Calculated properties

| compound | space group | case | theory | remark | calculated E_gap [eV] | measured |
|---|---|---|---|---|---|---|
| Heusler Co2FeIn | - | - | DFT (LDA) | - | 0.00 | - |
| monoclinic Hg3S2Se | Cm | constrained to the Cd3S2Se lattice | DFT (PBE) | - | 0.00 | - |
| trigonal ordered In0.25Ga0.75Se0.75S0.25 | P3m1 | under 1.5 GPa | HSE06@PBE | - | 1.38 | - |
| niobium(IV) oxide (NbO2) | - | 2D sheet, uniaxial strain of -0.8% parallel to the shortest primitive vector | PW91 | - | 0.00 | - |
| hexagonal trirubidium antimonide | P63/mmc | under uniaxial strain of -1.5% in the [1-100] direction | PBE0@PBE | - | 1.27 | Rb3Sb (cubic): band gap 1.0 eV (p-type photocathode) |
| orthorhombic WCoNi2 | Pmmm | - | rev-vdW-DF2 | not the ground state | 0.00 | - |
| monoclinic RuNiSi2 | P21 | - | HSE03 | - | 0.00 | - |
| rhombohedral Ge3Si11 | R3m | under uniaxial strain of -1% in the [0001] direction | revTPSS | - | 0.23 | - |
| Ga3AlSb4 | Cm | Cm order with 46% unlike pairs | DFT (r2SCAN) | - | 0.59 | - |
| rock-salt calcium monosulfide | - | - | GW (G₀W₀@PBE) | - | 4.29 | band gap 4.4 eV (indirect) |
| Rb2PtI6 | Fm-3m | -3% biaxial strain in the (001) plane | DFT (PBEsol) | - | 0.00 | unstrained Rb2PtI6 (Fm-3m): optical gap 1.33 eV (powder) |
| trigonal HfTeSe | P-3m1 | +0.75% [1-100]/[11-20] shear strain | optB88-vdW | - | 0.00 | - |
| orthorhombic germanium(II) sulfide | Pnma | - | DFT (PBE) | - | 1.07 | band gap 1.65 eV |
| zinc-blende InP | F-43m | - | DFT (PBE) | - | 0.42 | band gap 1.35 eV (300 K) |
| ordered Hf0.5Zr0.5S2 | - | 2D sheet, uniaxial strain of +1.6% parallel to the shortest primitive vector | HSE06@PBE | - | 2.06 | - |
| rhombohedral elemental selenium (Se) | R-3 | - | PBE0@PBE | - | 2.72 | band gap 1.9 eV (rhombohedral (Se6 rings)) |